First-principles data

crystal; symmetry; system; functional; remark; result; lab value
GeSb₂Se₄; R3̄m, no. 166; (0001) in-plane biaxial strain of +1.5%; PBEsol; -; perpendicular strain ε⊥ along the (0001) normal -2.210 %; -
Sr₃Sn₂O₇; I4/mmm, no. 139; -; PBEsol; -; mean atomic volume 14.2 Å^3/atom; Sr3Sn2O7 (Cmcm): volume 14.12 Å³/atom (diffraction)
RuPd₂Ni₃Si₃; Amm2, no. 38; (001) in-plane biaxial strain of +3%; revPBE; -; "density of electronic states g(E) within roughly 0.2 eV on either side of the Fermi level 0.567 states/eV per atom; strain energy per atom 17.18 meV atom⁻¹; average of the two in-plane principal stresses (tension taken as positive) 6.569 GPa"; -
Tl2SbBi; P4/mmm; -1% uniaxial strain along [001]; PBEsol; -; avg. transverse strain εT 0.322 %; -
Na3Li2F5; I4/mmm; -; SevenNet-l3i5 (machine-learned potential); -; mean atomic volume 11.4 Å^3/atom; -
Ni₂SnBi; P6̄m2, no. 187; -; PBEsol; without LO-TO splitting; highest-frequency Γ mode without LO–TO splitting 249 cm-1; -
Ga₂B₃N₃As₂; Cm, no. 8; -; GLLB-SC; -; CBM effective mass 0.41 m_0; -
InCu₇O₄; C2/m, no. 12; (001) in-plane biaxial strain of +1.2%; MACE-MPA-0 (machine-learned potential); -; "strain energy per atom 0.557 meV atom⁻¹; average of the two in-plane principal stresses (tension taken as positive) 0.519 GPa"; -
TiWSe2; P-3m1; -; PBEsol; -; "density of electronic states g(E) within roughly 0.2 eV on either side of the Fermi level 0.729 states/eV per atom; mean Fermi speed 3.891 10⁵ m/s"; -
Al₂Zn; I4/mcm, no. 140; under an applied pressure of 9 GPa; PET-MAD-S 1.6 (machine-learned potential); -; mean atomic volume 14.5 Å^3/atom; -
AgBr; -; nanosheet; vdW-DF; -; E_vac − E_VBM 6.55 eV; -
Fe₅CoS₆; P3̄m1, no. 164; cell parameters taken from Fe₅CoSe₆; PBEsol; -; net magnetic moment μ 1.39 μB/atom; -